compound & space group & system & theory & remark & result & measured \\
\hline
orthorhombic perovskite potassium niobium oxide & - & ε$_{biax}$ = -1% in the (100) plane & HSE06@PBE & - & computed bandgap energy 3.67 eV & - \\
Ni1 Sb1 Sc1 & F$\bar{4}$3m & at the lattice parameters of HoNiSb & GGA-PBE & - & maximum spin magnetic moment on a single atom 0.000 μB & - \\
C2 O6 Sn1 & C222 & - & GGA-PBE & - & electron band mass 0.62 m0 & - \\
Lu6AuCd & Pm-3 & at 2 GPa & GGA-PBE & - & length of lattice vector a 5.846 Å; volumetric mass density 11.30 g cm⁻³; average nearest-neighbour interatomic distance 2.993 Å; shortest Lu–X distance (X in the first shell) 2.901 Å; longest Lu–X distance (X = first-shell neighbor) 3.580 Å; relative change in volume ΔV/V$_{0}$ -3.391 % & - \\
Mo1 O6 W1 & - & 2D sheet, both in-plane lattice constants changed by +3% & HSE & doubtful & E$_{vac}$ − E$_{VBM}$ 8.89 eV & - \\
RuCu2Al6 & Cmcm & - & GGA-PBEsol & - & computed bandgap energy 0.00 eV & - \\
Hf1 O6 Pb2 Ti1 & R3m & - & r²SCAN0 & - & computed bandgap energy 5.16 eV & - \\
Ga4 S1 Se3 & P3m1 & +1.8% [11$\bar{2}$0]/[0001] shear strain & PBE+D3(BJ) & - & electron band mass 0.13 m0 & - \\
WC-type tantalum arsenide & - & ε$_{biax}$ = +1.5% in the (0001) plane & PET-MAD-S 1.6 (machine-learned potential) & without LO-TO splitting & ω$_{max}$(Γ) 248 cm-1 & unstrained TaAs (non-centrosymmetric body-centred tetragonal, I41md): highest zone-centre phonon 260.9 cm⁻¹ (single crystal, 300 K, polarized Raman scattering) \\
Ba2 Cr1 Cu1 F8 & Fmmm & ε$_{biax}$ = +1.5% in the (100) plane & GGA-PBE & doubtful & DOS near E$_{F}$ (about ±0.4 eV) 0.388 states/eV per atom; spin polarization around the Fermi energy 43.12 % & - \\
MoSi2-type AlAu$_{2}$ & - & - & GGA-PBEsol & - & volumetric mass density 14.45 g cm⁻³; average nearest-neighbour interatomic distance 2.721 Å; length of lattice vector a 3.322 Å; unit-cell parameter c 8.763 Å; mean distance between the aluminum site and the 10 closest atoms 2.779 Å & - \\
Lu2 S4 Zn1 & Fd$\bar{3}$m & - & GGA-PBEsol & - & volumetric mass density 5.910 g cm⁻³; average nearest-neighbour interatomic distance 2.440 Å; length of lattice vector a 10.69 Å; mean distance between the zinc site and the 4 closest atoms 2.357 Å & - \\
Hf3 O8 Zr1 & P2/m & - & HSE03 & - & computed lowest direct band-gap energy E$_{dir}$ 5.097 eV & - \\
half-Heusler NbCoSn & - & ε$_{biax}$ = -0.75% in the (001) plane & r²SCAN & - & total energy per atom referenced to zero strain 2.265 meV per atom; mean in-plane stress (negative in compression) -2.734 GPa & - \\
N1 Ti1 Zr1 & Cmmm & -2% uniaxial deformation along [010] & GGA-PBE & - & computed bandgap energy 0.00 eV & - \\
Ge3 O8 Si1 & P2/m & +2.4% (010) biaxial strain, out-of-plane dimension fixed & PW91 & - & harmonic mean of the directional hole effective masses 1.375 m0 & - \\
Au1 I4 Na3 & R$\bar{3}$m & - & PET-MAD-S 1.6 (machine-learned potential) & - & V/N 31.8 Å³ per atom & - \\
Al2 La1 O6 Y1 & P4/mmm & +1.6% uniaxial deformation along [001] & GGA-PBE & - & computed bandgap energy 2.98 eV & - \\
PbTiTa2Se8 & Cm & +2.4% biaxial strain in the (001) plane & GGA-PBEsol & - & longest Se–X distance (X = first-shell neighbor) 2.682 Å; ε$_{⊥}$ (normal to the (001) plane) -1.875 % & - \\
Cu5 In3 O4 & C2/m & - & r²SCAN & - & computed bandgap energy 0.00 eV & - \\
Mo2 Ti1 & Fmmm & +1% uniaxial deformation along [010] & PET-OMAD-S (machine-learned potential) & - & V/N 15.4 Å³ per atom & - \\
cubic zinc telluride & - & - & HSE & - & computed lowest direct band-gap energy E$_{dir}$ 2.289 eV & band gap 2.26 eV \\
wurtzite gallium(III) phosphide & P6$_{3}$mc & - & r²SCAN & - & V/N 20.3 Å³ per atom & GaP (F-43m): volume 20.24 Å³/atom (diffraction) \\
α-titanium & - & - & revPBE & without LO-TO splitting & ω$_{max}$(Γ) 172 cm-1 & - \\
Ba2 Ca1 O9 Ti3 & Amm2 & ε$_{biax}$ = -1.5% in the (001) plane & MACE-MPA-0+D3(BJ) (machine-learned potential) & - & V/N 12.3 Å³ per atom & - \\
Nb1 O4 V1 & Cmmm & ε$_{biax}$ = +0.5% in the (100) plane & GGA-PBE & - & V/N 11.2 Å³ per atom & - \\
In2 Sb2 Se1 Te5 & Cm & - & r²SCAN & - & computed bandgap energy 0.00 eV & - \\
molybdenum ditelluride & - & 2D sheet, both in-plane lattice constants changed by +6% & GGA-PBE & - & DOS near E$_{F}$ (about ±0.2 eV) 0.417 states/eV per atom; total energy per atom referenced to zero strain 80.76 meV per atom; average in-plane stress (tensile positive) 4.920 N/m & - \\
Al1 Ga1 In2 P4 & P$\bar{4}$m2 & - & GW (G0W0 from PBE) & - & computed lowest direct band-gap energy E$_{dir}$ 1.780 eV & - \\
O5 Si1 W1 & I4mm & at a pressure of 3 GPa & PET-OMAD-S (machine-learned potential) & - & V/N 14.5 Å³ per atom & - \\
Ca2 N2 Zn1 & I4/mmm & -1.2% uniaxial deformation along [110] & PET-MAD-S 1.6 (machine-learned potential) & - & total energy per atom referenced to zero strain 1.038 meV per atom; longitudinal stress in uniaxial tension (+) or compression (−) -1.760 GPa & - \\
Co3 Ge1 Ru1 Si3 & R3 & at a pressure of 7.5 GPa & GGA-PBEsol & - & length of lattice vector a 6.285 Å; unit-cell parameter c 7.859 Å; volumetric mass density 8.057 g cm⁻³; average nearest-neighbour interatomic distance 2.315 Å; mean distance between the ruthenium site and the 13 closest atoms 2.581 Å & - \\